Simulation summary

- Y2PN in P4/mmm: PBE theoretical E_g 0.00 eV
- AlGa2PAs2(11-20) surface in P3m1, 4.0 Å thick film: PBE theoretical E_g 1.78 eV
- Ti3CrCN3 in Cm, (010) surface, 7.5 Å film: r2SCAN theoretical E_g 0.00 eV
- ordered Si0.5Ge0.5(11-20) surface in R-3m, d_slab = 3.9 Å, hydrogen termination: HSE06@PBE theoretical E_g 2.82 eV [experimental value: Si0.5Ge0.5 (alloy, amorphous): optical gap = 1.45 eV (film, hydrogenated a-Si,Ge:H, about 50 at.% Ge, glow discharge, Tauc plot)]
- SnSi2Ge3 in Imm2: PBE theoretical E_g 0.28 eV
- rock-salt ZnO(001) surface in Fm-3m, 4.3 Å thick film: HSE06@PBE theoretical E_g 2.37 eV [experimental value: bulk ZnO (phase not stated): band gap = 3.37 eV (bulk literature value)]
- 4H-ZnS: PBE0 theoretical E_g 4.21 eV [experimental value: band gap = 3.85 eV (4H)]
- Mo2W, (001)-oriented film, around 13 Å thick, {110} surface in the parent cubic setting: PW91 theoretical E_g 0.00 eV
- ordered Hf0.5Zr0.5S2 in C2/m, nanosheet, 2 ML: PBE+D3(BJ) theoretical E_g 1.03 eV
- SnPbGe2Se2S2 in Pm: optB86b-vdW theoretical E_g 0.86 eV
- wurtzite InN in P63mc: HSEsol theoretical E_g 0.63 eV [experimental value: band gap = 0.7 eV (approximate)]
- VHfSe4 in P2/m, nanosheet, 2 ML: PBEsol theoretical E_g 0.00 eV
- RuIr in P4/mmm, (110) surface, 3.8 Å film: LDA theoretical E_g 0.00 eV
- SiO2 in Pna2_1: HSE06@PBE theoretical E_g 7.54 eV [experimental value: SiO2 (phase not stated): band gap = 9.0 eV (indirect)]
- ScBN2 in Pmn2_1: GW (G0W0@PBE) theoretical E_g 1.80 eV
- FeCo6 in R-3m, (11-20) surface, 4.9 Å film: PBEsol theoretical E_g 0.00 eV
- AlScO3 in R3c: r²SCAN+D3(BJ) theoretical E_g 5.28 eV
- alpha-cristobalite GeO2: PBE theoretical E_g 3.27 eV [experimental value: GeO2 (rutile, P42/mnm): band gap = 4.68 eV]
- SnTiHf2S8 in P2/m, nanosheet, 1L nanosheet: LDA theoretical E_g 0.36 eV
- Zr3CN2(001) surface in I4/mmm, 13.8 Å thick film: PBE theoretical E_g 0.00 eV
- ZrCl in R-3m, nanosheet, 3 ML: optB88-vdW theoretical E_g 0.00 eV
- CdLiO2 in R-3m: PBEsol theoretical E_g 0.00 eV
- PdPtSe4 in P2_1/c: PBEsol theoretical E_g 0.21 eV
- NaSbO2 in C2/c, (001) surface, 4.4 Å film: TPSS theoretical E_g 2.75 eV
- NbBiNa2O6 in Fm-3m: HSE06@PBE theoretical E_g 2.66 eV
- ordered AlP0.5Sb0.5(11-20) surface in P3m1, 14.3 Å thick film: HSE06@PBE theoretical E_g 1.29 eV
- CdCl2 in R-3m: r²SCAN+D4 theoretical E_g 4.12 eV [experimental value: band gap = 6.4 eV (single crystal, near-normal-incidence reflectance)]
- NiMoP2 in P63/mmc: optB88-vdW theoretical E_g 0.00 eV
- fergusonite NbYO4 in C2/c: HSE06@PBE theoretical E_g 5.65 eV [experimental value: band gap = 4.55 eV (monoclinic fergusonite, powder, UV-vis diffuse reflectance)]
- NiH, (001) film, about 11 Å thick, with V for the outermost Ni: PBEsol theoretical E_g 0.00 eV
- TiBa3O5 in I4/mcm: PBE0 theoretical E_g 4.86 eV
- InI(100) surface in Cmcm, 9.5 Å thick film: PBEsol theoretical E_g 1.33 eV